Formula  Space group  Case  Functional  V/N [Å^3/atom]  expt.
Mg2Hg4Se3S3  P1  -  HSE06  26.5  -
CdZnSc4O8  No. 216  -  PET-OMAD-S (machine-learned potential)  12.3  -
ZrV2C2  No. 71  -  HSE06  12.1  -
CaAgRhH6  F-43m  -0.75% uniaxial strain along [001]  r2SCAN  9.5  -
BaGa2Se2Te2  No. 66  -  rev-vdW-DF2  33.2  -
Ca2Co3Zn  No. 166  -  r2SCAN  16.6  -
MgCdSSe  No. 25  under 0.5 GPa pressure  PET-OMAD-S (machine-learned potential)  25.1  -
VReSb4  No. 8  -  TM  20.1  -
Mo2S3Se  No. 6  -  r2SCAN+D3(BJ)  18.5  -
MgAs2O6  No. 162  -  SevenNet-l3i5 (machine-learned potential)  10.5  -
Pb  Fm-3m  -  LAK  34.9  volume = 30.33 Å³/atom (diffraction)
BaGa2B2O7  No. 155  -  r2SCAN  15.6  BaGa2B2O7 (Cmcm): volume = 12.36 Å³/atom (diffraction)
GeSi7  No. 8  -  HSE06  20.4  -
Ag5SnSb  No. 123  -  LDA  19.4  -
Nb2Rh4ZnHg  No. 65  -  MS1  15.2  -
MnRu3Ga2  No. 164  -  r2SCAN  13.4  -